DFT results

With HSE06 hybrid DFT, we obtain for Na2HgSiSSe3 (space group #8) a computed band gap of 1.59 eV.
With HSE06 hybrid DFT, we obtain for HfPd5 (space group #65) (using the VPd5 cell parameters) a computed band gap of 0.00 eV.
Calculations on Y2Si2O7 (YPS) (space group #11) with SOGGA11 yield a computed band gap of 6.45 eV.
With HSE06 hybrid DFT, we obtain for Tl2ZrBr6 (space group #12) a computed band gap of 3.65 eV.
With LDA+SOC, we obtain for NbNi2 (space group #71) (+3.6% (001) biaxial strain, out-of-plane dimension fixed) a computed band gap of 0.00 eV.
With DD-RSH-CAM, we obtain for ordered In0.5Al0.5Sb (space group #25) a computed band gap of 0.87 eV.
Calculations on ScZr4TiSi4 (space group #83) with WC yield a computed band gap of 0.00 eV.
Calculations on Ba2Lu2O5 (space group #123) (+3% (001) biaxial strain) with DFT (PBEsol) yield a computed band gap of 2.07 eV.
With DD-r²SCANH, we obtain for Cs2SeS2 (space group #36) a computed band gap of 3.09 eV.
With B3LYP, we obtain for Al3PAs2 (space group #44) (+3% (001) biaxial strain, out-of-plane dimension fixed) a computed band gap of 2.69 eV.
With r2SCAN meta-GGA, we obtain for ordered In0.75Ga0.25P (space group #215) a computed band gap of 1.22 eV. In experiments on In0.75Ga0.25P (P63mc), the band gap is 1.6 eV (nanostructure, 10 K, photoluminescence assigned to band-to-band emission).
With DD-RSH-CAM, we obtain for CaOBr (space group #12) a computed band gap of 6.60 eV.
Calculations on HgZn5S4Te2 (space group #146) (strained +3% in shear between [11-20] and [0001]) with GLLB-SC yield a computed band gap of 1.27 eV.
With HSE06 hybrid DFT, we obtain for ordered Sr2AsBr0.5I0.5 (space group #166) a computed band gap of 2.16 eV.
With HSE12s, we obtain for Ba4Mg4CuAg3 (space group #107) a computed band gap of 0.00 eV.
Calculations on ordered In0.5Ga0.5Te (space group #156) (-2.4% (0001) biaxial strain) with HSE06+D3(BJ) yield a computed band gap of 0.91 eV.
With HSE06 hybrid DFT, we obtain for CuPS3 (space group #136) (+1.2% [001] uniaxial strain) a computed band gap of 2.25 eV. As measured, unstrained CuPS3 (P42/mnm) has a band gap of 2.2 eV (298 K, UV-vis diffuse reflectance).
With HSE06 hybrid DFT, we obtain for Nb2RuZn (space group #123) a computed band gap of 0.00 eV.
With DFT (PBEsol), we obtain for LiHgI3 (space group #12) a computed band gap of 1.35 eV.
With TM, we obtain for NiAs-type AuSn (+3% [1-100] uniaxial strain) a computed band gap of 0.00 eV. Experiment gives unstrained AuSn (B8_1, P63/mmc) a band gap of 0 eV (a metal, no gap).
With HSE06 hybrid DFT, we obtain for Tl2Pb2S3 (space group #12) (+2% (001) biaxial strain) a computed band gap of 0.88 eV.
With M06-SX, we obtain for β-tellurium(VI) oxide a computed band gap of 3.40 eV. In experiments on it, the band gap is 3.25 eV (VF3-type rhombohedral (phase I, beta-TeO3), powder).
Calculations on CoPt2Ni (space group #10) (+1.2% (001) biaxial strain) with HSE12 yield a computed band gap of 0.00 eV.
Calculations on WZ indium monophosphide with r²SCAN0 yield a computed band gap of 2.46 eV. Experiment gives InP (P63mc) a band gap of 1.42 eV (nanostructure, 300 K, photoluminescence).